Simulation summary

According to PET-OMAD-S (machine-learned potential), Tl2PbBr4 (C2/m) has a volume of 35 Å³ per atom.
According to LDA, TiCo4Pt (F-43m, #216) (ε_biax = -1.5% in the (111) plane) has a volume of 11 Å³ per atom.
According to MACE-MPA-0 (machine-learned potential), VReFe4 (F-43m, #216) (ε_biax = +2% in the (001) plane) has a volume of 12 Å³ per atom.
At the HSE06 level, Hf4VMoN4 (Cm, #8) shows a volume of 13 Å³ per atom.
At the SevenNet-0 (machine-learned potential) level, Sc3Pt2Ga (Immm) shows a volume of 19 Å³ per atom.
At the PBEsol level, Nb3InN (Cmcm) shows a volume of 16 Å³ per atom.
At the rev-vdW-DF2 level, VTe2 (P6_3mc, #186) (ε_biax = +2.25% in the (0001) plane) shows a volume of 26 Å³ per atom. Measurements on unstrained VTe2 (C2/m) find a volume of 24.47 Å³/atom (diffraction).
At the BEEF-vdW level, body-centered cubic Nb (-3% axial strain in the [001] direction) shows a volume of 18 Å³ per atom. In experiments on unstrained Nb (Im-3m), the volume is 18.07 Å³/atom (diffraction).
At the PET-OMat-S (machine-learned potential) level, InGaAl4P2As4 (C2/m) shows a volume of 19 Å³ per atom.
According to r²SCAN, Nb3MoAs6 (Cm, #8) (P = 9 GPa) has a volume of 17 Å³ per atom.
According to MACE-MPA-0 (machine-learned potential), PtNi2Ga (I-4m2, #119) (P = 7.5 GPa) has a volume of 12 Å³ per atom.
At the HSE06 level, Ti4NbN4 (I4/m, #87) shows a volume of 10 Å³ per atom.
At the PET-OMat-S (machine-learned potential) level, LaRuCoSi2 (I-4m2, #119) shows a volume of 17 Å³ per atom.
At the PBEsol level, Ta3Ru3Pd2 (Pmmm, #47) (ε_biax = -1.5% in the (100) plane) shows a volume of 15 Å³ per atom.
According to PBEsol, Mn2MoN (R3m, #160) has a volume of 10 Å³ per atom.
According to EAM (force field), Cu4Al (P213) (+3% biaxial strain in the (001) plane) has a volume of 13 Å³ per atom.
At the PBEsol level, In2CoSn (P63/mmc) shows a volume of 20 Å³ per atom.
According to N12, Hf5Zn3 (P4/mmm, #123) has a volume of 19 Å³ per atom.
According to r²SCAN, Co6Mg3Al2Si (Immm, #71) (P = 4.5 GPa) has a volume of 11 Å³ per atom.
According to CHGNet 0.3.0 (machine-learned potential), Sr4Cr3O10 (I4/mmm, #139) (remark: not the ground state) has a volume of 13 Å³ per atom.
According to rVV10, 2H-TaTe2 has a volume of 29 Å³ per atom. Experimentally, TaTe2 (C2/m) has a volume of 26.32 Å³/atom (diffraction).
At the CHGNet 0.3.0 (machine-learned potential) level, ordered ZnSe0.2Te0.8 (Cm, #8) (+3% axial strain in the [001] direction) shows a volume of 29 Å³ per atom.
According to PET-OMAD-S (machine-learned potential), PbSnSTe (P2_1/m, #11) has a volume of 28 Å³ per atom.
According to PBEsol, MnTiZr6 (P-6m2, #187) has a volume of 21 Å³ per atom.
At the PBEsol level, Y2Pt2In (Immm) shows a volume of 21 Å³ per atom.
At the GFN1-xTB (tight binding) level, ordered Si0.3Ge0.7 (I-4m2, #119) shows a volume of 24 Å³ per atom.
At the r²SCAN level, YPdGa (P-62m, #189) (ε_biax = -1.6% in the (0001) plane) shows a volume of 19 Å³ per atom.
According to PBEsol, Mn5ZnGa4 (P4/mmm) (+1.6% biaxial strain in the (001) plane) has a volume of 13 Å³ per atom.
At the PBEsol level, V3NbFe2 (P4/mmm, #123) shows a volume of 13 Å³ per atom.
At the r²SCAN level, LuScNb2Si2 (P2_1/m, #11) shows a volume of 19 Å³ per atom.
At the SOGGA level, 4H-Ge (P63/mmc) shows a volume of 22 Å³ per atom. Measurements on Ge (Fd-3m) find a volume of 22.63 Å³/atom (diffraction).
According to HSE06, Zn2In2GaGe (P1, #1) (ε_biax = -1.6% in the (001) plane) (remark: doubtful: this method may have relaxed the cell to another structure than the given one) has a volume of 20 Å³ per atom.